LDA run on tantalum ditelluride, 2D form (remark: without LO-TO splitting) finished: highest-frequency Γ mode without LO–TO splitting = 209 cm^-1
PBEsol run on tetragonal Na₃Cl₂F (space group I4/mmm, tetragonal), constrained to the Ag₃Cl₂F lattice finished: avg. NN distance rNN = 2.432 Å, first-shell ⟨d⟩ at the Na site = 2.556 Å
PBE run on trigonal Hf₄Ti₂CN₅ (space group P3̄m1, trigonal) finished: density of electronic states g(E) within roughly 0.4 eV on either side of the Fermi level = 0.289 states/eV per atom
AM05 run on tetragonal SrFeNO₂ (space group P4/mmm, tetragonal) finished: density of electronic states g(E) within roughly 0.2 eV on either side of the Fermi level = 0.419 states/eV per atom, spin polarisation near the Fermi level = -12.52 %, maximum local spin moment = 1.957 μB
PBE run on tetragonal Na₃AuBr₄ (space group I4/mmm, tetragonal) finished: density = 4.558 g/cm3, avg. NN distance rNN = 2.922 Å, unit cell dimension a = 6.002 Å, c-axis length = 11.85 Å, mean Na-site bond distance (CN = 6) = 3.002 Å
PBEsol run on Pt2CuAl (space group P4/mmm), +3.6% uniaxial strain along [001] finished: atomic volume = 14 Å3/atom
revTPSS run on GaAlNAs (space group Pmm2), on the lattice of GaAlNSb finished: density of electronic states g(E) within roughly 0.2 eV on either side of the Fermi level = 0.243 states/eV per atom, ⟨vF⟩ = 7.911 10⁵ m/s
PBE run on Ga3Al3NAs5 (space group Pmm2), -1.6% biaxial strain in the (001) plane finished: calculated bandgap energy = 0.4 eV
PBEsol run on rutile tin dioxide finished: density = 6.830 g/cm3, avg. NN distance rNN = 2.067 Å, unit cell dimension a = 4.773 Å, c-axis length = 3.216 Å, d_min(Sn–any atom) = 2.067 Å [lab value: density 6950 kg/m³ (tetragonal, 293 K), a = 4.74, c = 3.187 Å (powder, room-temperature XRD)]
LDA run on Al4Br7 (space group R-3m) finished: ΔHf = -1.0 eV per atom
PET-OMat-S+D3(BJ) (machine-learned potential) run on trigonal Sn₂PtS₅Se (space group P3m1, trigonal) finished: wavenumber of the lowest-lying optical phonon at the Brillouin zone centre (negative if imaginary) = 26.88 cm^-1
PBEsol run on orthorhombic LiScZr₂ (space group Pmm2, orthorhombic), at 6 GPa finished: calculated bandgap energy = 0.0 eV
r2SCAN run on orthorhombic ordered Hf₀.₇₅Zr₀.₂₅O₂ (space group Amm2, orthorhombic), (100) plane strained biaxially by +1.6% finished: atomic volume = 11 Å3/atom
PBEsol run on rhombohedral Mg₆ZnS₇ (space group R3̄m, rhombohedral), uniaxially strained by +2% along [0001] finished: calculated smallest valence-to-conduction band gap at the same k-point = 2.161 eV
r2SCAN run on monoclinic Ta₈CN₇ (space group Pm, monoclinic), +3% [100] uniaxial strain, lateral dimensions fixed finished: avg. NN distance rNN = 2.070 Å, shortest bond length from N to its first coordination sphere = 2.031 Å, distance from N to its farthest first-shell neighbor = 2.164 Å
rVV10 run on monoclinic GeP (space group C2/m) finished: atomic volume = 22 Å3/atom [lab value: volume 20.75 Å³/atom (90 K, diffraction)]